DFT-LDA gives orthorhombic InGaPAs (space group Pmm2, #25) a calculated smallest direct gap of 0.314 eV.
r2SCAN+D3(BJ) predicts that tetragonal SrBaTi2O6 (space group P4/mmm, #123) has a calculated smallest direct gap of 2.469 eV. Experimentally, SrBaTi2O6 (alloy, Pm-3m) has a smallest direct gap of 3.96 eV (film, optical transmittance).
DFT (PBEsol) predicts that orthorhombic HfZrO3S (space group Pmm2, #25) has a calculated smallest direct gap of 1.519 eV.
GW (G0W0@PBE) gives BaSrHf2O6 (space group P4/mmm) a calculated smallest direct gap of 5.465 eV.
vdW-DF predicts that monoclinic Ga2ScBN4 (space group Pm, #6) (constrained to the Ga2AlBN4 lattice) has a calculated smallest direct gap of 3.274 eV.
DFT (PBE) predicts that alpha-Ga2O3 (space group R-3c) (-1% biaxial strain in the (11-20) plane) has a calculated smallest direct gap of 2.668 eV. Experimentally, unstrained Ga2O3 (α (corundum), R-3c) has a smallest direct gap of 5.3 eV.
r2SCAN meta-GGA predicts that InGaAl2S6 (space group Cm) has a calculated smallest direct gap of 1.514 eV.
DFT (PBEsol) predicts that monoclinic InGa5N6 (space group Cm, #8) has a calculated smallest direct gap of 1.238 eV.